Simulation summary

GaNb4Se8 (F-43m), (001) surface, 10.4 Å film by DFT (PBEsol) => E_vac − E_F 4.79 eV
VTaC2(110) slab (No. 123), 8.7 Å thick by DFT (PBE) => E_vac − E_F 3.84 eV
TiMoN2(11-20) slab (No. 187), 7.1 Å thick by DFT (PBEsol) => E_vac − E_F 4.08 eV
cubic SrSi2(001) slab, 8.2 Å thick by AM05 => E_vac − E_F 3.15 eV
TiIrO4(010) slab (No. 65), 6.5 Å thick by DFT-LDA => E_vac − E_F 6.52 eV
Lu (P63/mmc), (0001) surface, 10.9 Å film by MS2 => E_vac − E_F 3.49 eV [expt.: Lu (P63/mmc): work function = 3.3 eV (experimental value quoted from Michaelson's 1977 compilation)]
Cu2InAl3(110) slab (No. 42), 6.5 Å thick by DFT (PBE) => E_vac − E_F 4.37 eV
B31 NiSi(100) slab, 15.3 Å thick by DFT (PBEsol) => E_vac − E_F 4.85 eV [expt.: NiSi (Pnma): work function = 4.84 eV]
AlB2-type MoB2(10-11) slab, 8.2 Å thick by DFT-LDA => E_vac − E_F 5.19 eV
SrCo2As2(101) slab (No. 139), 7.5 Å thick by AM05 => E_vac − E_F 3.77 eV
Hf3GeSe6S2, nanosheet by DFT (PBE) => E_vac − E_F 5.94 eV
Nb2WCN2 (Amm2), (010) surface, 7.3 Å film by DFT (PBEsol) => E_vac − E_F 4.21 eV